Calculated properties

Si2MoWO10 [P-1] | SCAN+rVV10 | atomic volume 12.3 Å³ per atom
BaAg2SiTe3Se [Cm] | HSE06 | atomic volume 31.1 Å³ per atom
LiScNiSn [F-43m] | PBEsol | atomic volume 15.2 Å³ per atom
AuGaSSe [R3m] | rVV10 | atomic volume 24.8 Å³ per atom
Ca3GeO5 [P-43m] | HSE06 | atomic volume 14.4 Å³ per atom
HfTi2N2 [Immm], under an applied pressure of 10 GPa | LDA | atomic volume 11.4 Å³ per atom
WCr2 [Fmmm] | TM | atomic volume 12.9 Å³ per atom
Te [P3_121] | HSE06 | atomic volume 36.5 Å³ per atom [experimental value: volume 33.99 Å³/atom (diffraction)]
Cu2As [P4/nmm] | HSE06 | atomic volume 14.2 Å³ per atom [experimental value: volume 14.21 Å³/atom (diffraction)]
Ti3AlC [Pm-3m], +1.2% (001) biaxial strain | TPSS | atomic volume 14.7 Å³ per atom
AgPtSb [F-43m] | mBEEF | atomic volume 20.4 Å³ per atom
In2GaN3 [P-3m1], -2% (0001) biaxial strain | PBEsol | atomic volume 11.2 Å³ per atom
In3AlBi4 [R3m] | r2SCAN+SOC | atomic volume 37.3 Å³ per atom
MgIr2Ga [P4/mmm] | PET-OMat-S (machine-learned potential) | atomic volume 14.5 Å³ per atom
Ta2P2TeSe [C2] | SG4 | atomic volume 17.9 Å³ per atom
Nb4SiGe3Se4 [I-42m] | r2SCAN+D3(BJ) | atomic volume 18.8 Å³ per atom